According to DFT (PBEsol), magnesium orthostannate (Mg$_2$SnO$_4$) (#164) has a cell volume per atom of 12.1 Å3/atom. According to DFT (PBE), LaRhGe$_3$ (#107) has a cell volume per atom of 20.2 Å3/atom. At the DFT (PBEsol) level, Hf$_2$GeSiTe$_2$ (#115) shows a cell volume per atom of 21.1 Å3/atom. At the r2SCAN meta-GGA level, cubic ruthenium diselenide shows a cell volume per atom of 17.7 Å3/atom. In experiments on it, the volume is 17.42 Å³/atom (diffraction).